SevenNet-0 (machine-learned potential) gives WBi2O6 (space group Aea2) (+0.8% uniaxial strain along [001]) a mean atomic volume of 14.6 Å³/atom. As measured, unstrained WBi2O6 (Pca21) has a volume of 13.53 Å³/atom (296 K, diffraction).
DFT-PBEsol gives ordered Cd0.5Zn0.5S0.5Se0.5 (space group P3m1) (+0.75% biaxial strain in the (0001) plane) an electron effective mass m* of 0.10 m_0.
PET-MAD-S 1.6+D3(BJ) (machine-learned potential) predicts that SrF2 (space group P42/mnm) has a mean atomic volume of 19.3 Å³/atom. In the lab, SrF2 (Fm-3m) shows a volume of 15.54 Å³/atom (diffraction).
PET-OMat-S (machine-learned potential) predicts that Ni8CoRu3 (space group Pmmm) has a softest optical mode frequency at q = 0 (negative if unstable) of 100.2 cm⁻¹.
PET-OMat-S (machine-learned potential) gives In3GaN4 (space group Pm) a mean atomic volume of 14.9 Å³/atom.
DFT-PBEsol gives Re2MoO9 (space group P4/mmm) (+2% biaxial strain in the (100) plane) a mean atomic volume of 13.9 Å³/atom.
DFT-PBE predicts that Ta2NbO6 (space group P-3m1) has a softest optical mode frequency at q = 0 (negative if unstable) of -214.2 cm⁻¹.
DFT-PBE predicts that ordered Cs0.5Li0.5TaO3 (space group Amm2) has an electron effective mass m* of 0.61 m_0.
CHGNet 0.3.0 (machine-learned potential) gives ordered Ge0.2Si0.8 (space group R3m) (-2.25% uniaxial strain along [11-20]) a mean atomic volume of 20.9 Å³/atom.
DFT-r2SCAN predicts that Mn4B6O15 (space group P1) has a total magnetic moment per atom of 0.00 μ_B/atom.
DFT-PBEsol predicts that Ag2ClI (space group P3m1) (remark: doubtful) has an orientationally averaged electronic relative permittivity ε_r,∞ of 4.985.
DFT-PBE predicts that Cu3Au-type Zn3Ti has a DOS near E_F (about ±0.2 eV) of 0.817 states/eV per atom, a mean Fermi velocity ⟨v_F⟩ of 3.468 10⁵ m/s, a Voigt–Reuss–Hill shear modulus of 42.57 GPa, an E_Hill of 111.7 GPa, an elastic constant C11 of 123.6 GPa and an elastic constant C12 of 86.97 GPa.